With PBEsol, we obtain for Zn₂GeSiN₄ in P2₁ (+1.5% biaxial strain in the (001) plane) (remark: doubtful) a harmonic mean of the directional hole effective masses of 0.726 m0.
With PBE, we obtain for Heusler AuCuZn₂ (+1% uniaxial strain along [111]) a V/N of 14.7 Å3/atom. In the lab, unstrained AuCuZn2 (Fm-3m) shows a volume of 14.26 Å³/atom (diffraction).
With PBEsol, we obtain for AuCuPdSn in P3m1 an electronic DOS in a window of about ±0.2 eV centered on the Fermi energy of 0.445 states/eV per atom and a Fermi-surface average of vF of 7.393 10⁵ m/s.
Calculations on W₃Ag in P2/m (-3% uniaxial strain along [010], other dimensions held) with PBE yield an electronic DOS in a window of about ±0.2 eV centered on the Fermi energy of 0.654 states/eV per atom, an energy relative to the unstrained structure of 19.28 meV/atom and a σ (uniaxial, tension positive) of -12.75 GPa.